First-principles data

| crystal | space group | system | experiment | method | theoretical bandgap [eV] |
|---|---|---|---|---|---|
| SrSc2O4 | C2/m, #12 | - | - | evGW0@r2SCAN | 5.1 |
| hcp Cu | P63/mmc | +3% biaxial strain in the (0001) plane | unstrained Cu (Fm-3m): band gap 0 eV (a metal, no gap) | sX-LDA | 0.0 |
| CuTa2W5 | Pm, #6 | - | - | DFT-HSE06 | 0.0 |
| MnPdTe | R3m, #160 | - | - | DFT (LDA) | 0.0 |
| SrAg4Zn | P-6m2 | +3% biaxial strain in the (0001) plane | - | DFT-r2SCAN | 0.0 |
| ordered Ge0.9Sn0.1 | I-4, #82 | (001) biaxial strain, ε_∥ = +1.6%, ε_⊥ = 0 | Ge0.9Sn0.1 (alloy, Fd-3m): smallest direct gap 0.53 eV (film, 59 nm, 82 K, photovoltage spectroscopy) | DFT-r2SCAN | 0.0 |
| C30H18 | C2/c | at 8 GPa | - | HSE06+D3 | 1.3 |
| Zr8W | I4/mmm, #139 | - | - | HSEsol | 0.0 |